First-principles data

Compound; Space group; Functional; Remark; Result; measured
TlScF4; I4/mcm; r²SCAN; -; "density 5.40 g/cm^3; cohesion energy 5.08 eV atom⁻¹"; -
KLa2CuTe6; C2/c; r²SCAN+rVV10; the crystal is unstable; energy released on O2 uptake 8.56 eV per molecule; -
ZrTeSe; P3m1; r²SCAN+D4; -; net spin moment 0.00 μB per atom; -
Pt2AuCd3; P4/mmm; r²SCAN; -; bulk modulus 137 GPa; -
BaSrI4; Imma; r²SCAN+rVV10; -; "density 3.90 g/cm^3; signed distance to the hull of all other phases (positive above) 81 meV/atom; cohesion energy 3.60 eV atom⁻¹"; -
Cs2Li3I5; Immm; r²SCAN+rVV10; -; theoretical minimum vertical gap between the valence and conduction bands 4.30 eV; -
LuIn; P4/mmm; r²SCAN; -; "density 9.80 g/cm^3; density of states at the Fermi level 0.51 per eV per atom"; -
Pb2HgCrO6; Cmc21; r²SCAN; -; V/N 16.9 Å³/atom; Pb2HgCrO6 (P-1): volume = 16.56 Å³/atom (293 K, diffraction)
Rb2HgSn; Cmcm; r²SCAN; -; "density 4.87 g/cm^3; signed distance to the hull of all other phases (positive above) -10 meV/atom; cohesion energy 1.63 eV atom⁻¹"; -
tetragonal ZrOS; -; GGA-PBE; -; net spin moment 0.00 μB per atom; -
Tl2NiMnBr6; P4/mbm; r²SCAN+U+rVV10; -; net spin moment 0.00 μB per atom; -
BaCu2ThSe4; C2/m; r²SCAN+rVV10; -; net spin moment 0.00 μB per atom; -
Sn16ICl8F55; Pm; r²SCAN+rVV10; -; "density 4.15 g/cm^3; signed distance to the hull of all other phases (positive above) 21 meV/atom; cohesion energy 3.89 eV atom⁻¹"; -
Ag3Cr2F12; P-3; r²SCAN+U; -; net spin moment 0.18 μB per atom; -
AgCdP7; P321; r²SCAN; -; net spin moment 0.00 μB per atom; -
Sr2MgOsO6; I4/m; HSE06; -; theoretical energy gap 0.15 eV; -